First-principles data

Mo3AgO8 [C2/m] by r2SCAN (remark: doubtful: it includes the strain energy of another functional's geometry) → ΔHf -1.79 eV per atom
ordered K₀.₅Na₀.₅BiTi₂O₆ [#38] by HSE06 → atomic volume 13.1 Å3/atom
Sc₃In [#221] by r2SCAN → single-crystal elastic constant C44 43.91 GPa, Hill-averaged Poisson ratio 0.276, polycrystalline P-wave velocity 4.927 km/s, transverse sound velocity vt of the polycrystalline aggregate 2.742 km/s, Debye temperature derived from elastic moduli 318.9 K; vs observed: Sc3In (P63/mmc): Debye temperature = 343 K (from elastic constants, sound velocity)
NiFe [Pm-3m] by PBEsol → ΔHf 0.11 eV per atom
W₄CuAgGa₂ [#6] by vdW-DF2 → DOS within ~0.2 eV of EF 0.473 states/eV per atom
Sc4Co2NiZn [R-3m] by mBEEF → computed E_gap 0.00 eV
C4H2N2S4 [P21/c], at 4.5 GPa by LDA → DOS within ~0.4 eV of EF 0.209 states/eV per atom
CoAgCuAl [#47], using the PtAgCuAl cell parameters by LDA → net spin moment 0.00 Bohr magnetons per atom
AuVS₂ [#166] by WC → ΔHf -0.71 eV per atom
CoNi₃Si₄ [#26], biaxially strained by -3% in the (001) plane by PBEsol → atomic volume 11.3 Å3/atom
ordered Sr₂Zn₀.₅Cd₀.₅Si₂OS₆ [#81] by MACE-MPA-0 (machine-learned potential) → lowest q = 0 optical phonon frequency ν_opt (minus sign if imaginary) 51.98 1/cm
tetragonal YOF [P4/nmm] by r2SCAN → atomic volume 13.3 Å3/atom; vs observed: YOF (R-3m): volume = 13.10 Å³/atom (diffraction)
Si [R-3m] by SOGGA → atomic volume 13.7 Å3/atom; vs observed: Si (Fd-3m): volume = 20.02 Å³/atom (298 K, diffraction)
CCl2F3I [Cmce] by r2SCAN+D3(BJ)-ATM → hole effective mass (harmonic mean over directions) 1.402 mₑ
Fe₅Co₂Pt [#160] by HISS → computed E_gap 0.00 eV
AlB₆As₇ [#146] by PET-OMat-S (machine-learned potential) → G_Hill 93.47 GPa, E_VRH 220.3 GPa, single-crystal elastic constant C11 246.9 GPa, single-crystal elastic constant C12 49.60 GPa, single-crystal elastic constant C13 43.33 GPa, single-crystal elastic constant C33 262.0 GPa